Calculated properties

## Y2PtPdP2 [P-6m2, hexagonal]
PBEsol+SOC results
electronic density of states near the Fermi level (within about 0.2 eV): 0.390 states/eV per atom

## η-AuSn4 [Ccce]
MACE-MPA-0 (machine-learned potential) results
volume per atom: 26.2 Å3/atom
measured: AuSn4 (Aea2): volume 24.84 Å³/atom (diffraction)

## GaAlB2As4 [Amm2]
GGA-PBEsol results
minimum optical phonon frequency ω_min at the Γ point (imaginary modes negative): 72.81 cm^-1

## CuInSb [Fmmm, orthorhombic]
GGA-PBEsol results
volume per atom: 20.2 Å3/atom

## In2Al2PAs3 [P3m1, trigonal]
PET-MAD-S 1.6 (machine-learned potential) results
minimum optical phonon frequency ω_min at the Γ point (imaginary modes negative): 43.45 cm^-1

## MgNi2Ga [P4/mmm, tetragonal]
vdW-DF2 results
electronic density of states near the Fermi level (within about 0.2 eV): 0.619 states/eV per atom
⟨vF⟩: 4.653 10⁵ m/s
Voigt–Reuss–Hill shear modulus: 30.77 GPa
Hill-averaged Young's modulus: 83.17 GPa
elastic tensor component C11: 106.6 GPa
elastic tensor component C12: 91.17 GPa

## ScGaAl2N4 [P4mm, tetragonal], under 4 GPa
mBJ results
theoretical electronic band gap: 1.68 eV

## YGaGe2 [P4/mmm]
PBEsol+SOC results
electronic density of states near the Fermi level (within about 0.2 eV): 0.375 states/eV per atom

## YAuSSe [Cmm2, orthorhombic]
MACE-MPA-0 (machine-learned potential) results
Voigt–Reuss–Hill shear modulus: 24.09 GPa
Hill-averaged Young's modulus: 63.78 GPa
Poisson's ratio (Hill): 0.324
speed of sound (longitudinal, polycrystalline): 3.597 km s⁻¹
polycrystalline transverse sound velocity: 1.836 km s⁻¹
θD^el: 215.2 K

## In4As3Sb [R3m, rhombohedral], (0001)-plane biaxial strain: -1.5%, cell clamped out of plane
r2SCAN+SOC results
strain energy: 5.637 meV atom⁻¹
avg. in-plane stress (+ = tension): -2.067 GPa

## SrCa3Te2S2 [Cmmm, orthorhombic]
GGA-PBEsol results
bulk elastic modulus: 46 GPa

## In3AlTe6 [Cm, monoclinic]
HSE06+D3(BJ) results
formation energy per atom: -0.35 eV atom⁻¹

## ScTi2Ga4 [I4/mmm]
GGA-PBEsol results
theoretical electronic band gap: 0.00 eV

## MoRu [P-6m2, hexagonal]
GGA-PBEsol results
resistivity–mean free path product in the basal plane: 5.377 10⁻¹⁶ Ω m²
c-axis resistivity scaling figure of merit (ρ0λ): 7.195 10⁻¹⁶ Ω m²

## SrRhGeSi2 [I4mm, tetragonal]
HSEsol results
theoretical electronic band gap: 0.00 eV

## hexagonal tungsten disilicide, uniaxial [11-20] strain of +0.8%
GGA-PBEsol results
theoretical electronic band gap: 0.00 eV
measured: WSi2 (hexagonal, P6222): band gap 0.4 eV (film, from temperature dependence of resistivity, resistivity versus temperature)

## Y3Se2SF3 [R32, rhombohedral]
r2SCAN+D3(BJ) results
me*: 0.34 m₀

## Na2HgSiS2Se2 [Fmm2, orthorhombic]
r²SCAN results
remark: without LO-TO splitting
highest optical phonon frequency at Γ: 495 cm^-1

## MgPb5SSe5 [P2/m, monoclinic], (001)-plane biaxial strain: +3%
mTASK results
theoretical direct gap Eg,dir: 1.483 eV

## Sn5SiN8 [Pm, monoclinic]
PET-MAD-S 1.6 (machine-learned potential) results
formation energy per atom: 0.03 eV atom⁻¹

## ZrWN2 [P-6m2, hexagonal]
GGA-PBEsol results
electronic density of states near the Fermi level (within about 0.2 eV): 0.386 states/eV per atom
⟨vF⟩: 6.187 10⁵ m/s

## zirconium fluoride [Fdd2, orthorhombic]
r²SCAN results
a-axis lattice constant: 9.674 Å
b-axis length: 10.59 Å
c: 5.748 Å
ρ: 3.772 g cm⁻³
average nearest-neighbor distance ⟨dNN⟩: 1.971 Å
measured: ZrF4 (C2/c): density 4.6 g/cm³ (289 K)

## HfScB4 [P6/mmm, hexagonal], superlattice, 1/1 stacking
r²SCAN results
intrinsic resistivity at 300 K: 7.4 μΩ-cm

## Ca2Co2Ge2C [C2/m, monoclinic]
HSE results
formation energy per atom: -0.18 eV atom⁻¹

## BaTiP2S8 [P-3, trigonal]
GGA-PBEsol results
harmonic average of the effective mass of holes over crystal directions: 1.007 m₀
Voigt–Reuss–Hill shear modulus: 25.97 GPa
Hill-averaged Young's modulus: 63.07 GPa
elastic tensor component C11: 84.94 GPa
elastic tensor component C12: 17.46 GPa

## PbMgZn2Se2Te2 [Cm], on the lattice of PbZn2CdSe2Te2
GGA-PBEsol results
minimum optical phonon frequency ω_min at the Γ point (imaginary modes negative): 40.35 cm^-1

## ZrCu2Ga [Fm-3m, cubic], uniaxial [111] strain of -1.5%
SCAN+rVV10 results
electronic density of states near the Fermi level (within about 0.2 eV): 0.270 states/eV per atom
⟨vF⟩: 8.146 10⁵ m/s
strain energy: 0.830 meV atom⁻¹
σ (uniaxial, tension positive): -2.301 GPa

## Sc4Zn3AgSn4 [Imm2, orthorhombic]
HSE results
electronic density of states near the Fermi level (within about 0.4 eV): 0.330 states/eV per atom

## Mn7Al2 [P-3m1, trigonal]
GGA-PBEsol results
remark: doubtful
electronic density of states near the Fermi level (within about 0.2 eV): 1.014 states/eV per atom
DOS spin polarization near EF: 79.16 %
Voigt–Reuss–Hill shear modulus: 108.0 GPa
Hill-averaged Young's modulus: 270.5 GPa
elastic tensor component C11: 339.4 GPa
elastic tensor component C12: 99.80 GPa

## BaCdGa3 [I-4m2, tetragonal]
TM results
volume per atom: 22.8 Å3/atom

## IrPtCuAl [F-43m]
MACE-MPA-0 (machine-learned potential) results
Voigt–Reuss–Hill shear modulus: 56.61 GPa
Hill-averaged Young's modulus: 156.6 GPa
elastic tensor component C11: 250.2 GPa
elastic tensor component C12: 209.6 GPa
elastic tensor component C44: 109.0 GPa
Poisson's ratio (Hill): 0.383

## Zr2Sn [I4/mcm, tetragonal]
PET-MAD-S 1.6 (machine-learned potential) results
elastic tensor component C44: 70.47 GPa
Poisson's ratio (Hill): 0.249
speed of sound (longitudinal, polycrystalline): 4.992 km s⁻¹
polycrystalline transverse sound velocity: 2.886 km s⁻¹
θD^el: 335.6 K